DFT (PBEsol) run on MgYPd2 intermetallic (P4/mmm, tetragonal), (110)-oriented surface, film 4.8 angstroms in thickness finished: specific surface energy = 1.09 J/m²
DFT-LDA run on Rb3AuSn4 (Pmmn), (100) surface, 10.6 Å film finished: VBM depth below vacuum = 3.20 eV
r2SCAN meta-GGA run on Co5Te6 (cobalt telluride) (R-3, rhombohedral) finished: V/N = 18.7 Å^3/atom
r2SCAN+SOC run on SnSi5 (Cmc21), neutral Si vacancy (site 3 of 5), 36-atom cell (remark: doubtful: a label or description may not fit the structure that was computed) finished: average DOS within approximately ±0.4 eV of the Fermi level = 0.184 states/eV per atom
HISS run on Sr4HfCoO8 (strontium hafnium cobalt oxide) (Cmmm, orthorhombic), neutral missing strontium atom (site 2 of 2), supercell of 28 atoms (remark: doubtful) finished: computed largest E_g near the Fermi energy = 1.911 eV
DFT (PBEsol) run on CoPdSb2 (cobalt palladium antimonide) (P-3m1, trigonal), (10-10)-oriented surface, film 10.3 angstroms in thickness finished: specific surface energy = 1.02 J/m²
DFT-LDA run on TiTaNbIr intermetallic (F-43m, cubic), (110)-oriented surface, film 8.9 angstroms in thickness (remark: doubtful: it includes the strain energy of another functional's geometry) finished: specific surface energy = 2.99 J/m²
HISS+SOC run on SrSn2As2 (strontium tin arsenide) (R-3m, rhombohedral), (11-20)-oriented surface, film 8.4 angstroms in thickness finished: computed E_g (direct) = 0.652 eV
DFT (PBEsol) run on MgCdS2 (magnesium cadmium sulfide) (Cm, monoclinic) finished: enthalpy of formation = -1.02 eV per atom
r2SCAN meta-GGA run on SrRh2Sn2 intermetallic (Cmme, orthorhombic), tin-site bismuth (5-fold site), 1/12 substitution finished: average DOS within approximately ±0.4 eV of the Fermi level = 0.575 states/eV per atom
DFT (PBEsol) run on Cd5Hg2S6Se (Imm2, orthorhombic), neutral missing cadmium atom (site 3 of 5), 28-site supercell, all Δμ = 0 relative to the elemental phases finished: E_form = 4.08 eV
HSE03 run on Ni2Mo3O8 (nickel molybdenum oxide) (P63mc, hexagonal), oxygen-site silicon (next to 2 Mo and 2 Ni), 1/16 substitution (remark: doubtful) finished: computed largest E_g near the Fermi energy = 1.328 eV, computed E_gap (HOMO-LUMO) = 1.328 eV, total magnetization of the cell = 6 μ_B, maximum spin magnetic moment on a single atom = 1.745 μ_B; vs lab value: undoped Ni2Mo3O8 (polar hexagonal A2Mo3O8 (kamiokite type), P63mc): band gap = 1.7 eV (single crystal, optical transmittance)